HSE06 run on tetragonal Ti2NiPtAl10 in I4/mmm finished: theoretical band gap E_g = 0.0 eV
HISS run on tetragonal MgZr2Ti in P4/mmm, (1 1 0)-oriented surface, film thickness 4.3 Å finished: theoretical band gap E_g = 0.0 eV
HSE06 run on trigonal BaMgO2 in P3121 finished: theoretical band gap E_g = 4.8 eV
HSE06 run on hexagonal FePdNi in P-6m2 finished: theoretical band gap E_g = 0.0 eV
MS1 run on monoclinic SnPt2STe2Se3 in Cm finished: theoretical band gap E_g = 0.3 eV
HSE06 run on MnFe2PdNi2, slab cut parallel to the (110) plane, approximately 7 Å thick finished: theoretical band gap E_g = 0.0 eV
HISS run on orthorhombic V3C in Pnma, (0 1 0)-oriented surface, film thickness 16.4 Å finished: theoretical band gap E_g = 0.0 eV
r2SCAN run on rock-salt HgTe in Fm-3m finished: theoretical band gap E_g = 0.0 eV [expt.: HgTe (phase not stated): band gap 0.0 eV (zero-gap material)]
PBEsol run on monoclinic VTaO4 in P21/c, (0 1 0)-oriented surface, film thickness 9.4 Å finished: theoretical band gap E_g = 0.0 eV
PBEsol run on hexagonal TaN (tantalum nitride) in P63/mmc finished: theoretical band gap E_g = 0.0 eV [expt.: TaN (ε, hexagonal B35): band gap 0 eV (a metal, no gap)]
HSE12 run on tetragonal NdNi2Ge2 in I4/mmm finished: theoretical band gap E_g = 0.0 eV
r2SCAN+D3(BJ) run on trigonal VTaCSe2 in P3m1 finished: theoretical band gap E_g = 0.0 eV
PBEsol run on monoclinic Mn2TiS4 in C2/m finished: theoretical band gap E_g = 0.0 eV
HSE06 run on tetragonal In2GaAs2Sb in I-4m2, (1 0 0)-oriented surface, film thickness 8.6 Å finished: theoretical band gap E_g = 1.1 eV
MS0 run on LaAgAsF, (100) film, about 8 Å thick (on the ordered crystal's own axes), with Br for the outermost F finished: theoretical band gap E_g = 0.0 eV
r2SCAN+rVV10 run on tetragonal YbNi4As2 in P42/mnm, (0 0 1)-oriented surface, film thickness 3.7 Å finished: theoretical band gap E_g = 0.0 eV [expt.: bulk YbNi4As2 (P42/mnm): band gap 0 eV (a metal, no gap)]
r2SCAN+D4 run on trigonal CaAg2Se2 in P-3m1 finished: theoretical band gap E_g = 1.0 eV
PBEsol run on rutile-type silica, (1 0 0)-oriented surface, film thickness 10.5 Å finished: theoretical band gap E_g = 4.7 eV [expt.: bulk SiO2 (P42/mnm): optical gap 8.75 eV (single crystal, 290 K, optical absorption threshold)]
N12-SX run on hexagonal SrAuAs in P-6m2, (11-20)-oriented surface, film thickness 8.9 Å finished: theoretical band gap E_g = 0.7 eV
HSE06 run on MgScHfFe in P4mm, (110) surface, 8.6 Å film finished: theoretical band gap E_g = 0.0 eV
optB86b-vdW run on tetragonal CaHf2Ir2 in I4/mmm finished: theoretical band gap E_g = 0.0 eV
HSE06 run on tetragonal MnCo5Zn2 in I4/mmm, (1 0 0)-oriented surface, film thickness 8.0 Å finished: theoretical band gap E_g = 0.0 eV
HSE06 run on ScGaO3 in P63/mmc finished: theoretical band gap E_g = 4.7 eV
HSE06 run on orthorhombic YNbN2 in Pnma, (0 1 0)-oriented surface, film thickness 4.9 Å finished: theoretical band gap E_g = 0.0 eV
rSCAN run on orthorhombic BiGa2AlN4 in Ama2 finished: theoretical band gap E_g = 0.5 eV
GW (G0W0 from r2SCAN) run on ScIn2Ga4AlAs8 in Pm finished: theoretical band gap E_g = 1.0 eV
HSE06 run on rhombohedral Rh3Sn4 in R-3m, (10-11)-oriented surface, film thickness 7.0 Å finished: theoretical band gap E_g = 0.0 eV
HSE06 run on hexagonal AuBi in P63/mmc, (10-10)-oriented surface, film thickness 7.9 Å finished: theoretical band gap E_g = 0.0 eV
HSE06 run on Fe2ZnAl in I-4m2, (100) surface, 7.2 Å film finished: theoretical band gap E_g = 0.0 eV
HSE06 run on monoclinic PdAu2Sn2Sb2 in C2/m, (0 1 0)-oriented surface, film thickness 10.6 Å finished: theoretical band gap E_g = 0.0 eV
GW (G0W0 from PBEsol) run on monoclinic K2PbGe2Se4 in C2/m finished: theoretical band gap E_g = 1.3 eV
r2SCAN run on Au3Sn4 in C2/m, (100) surface, 11.3 Å film finished: theoretical band gap E_g = 0.0 eV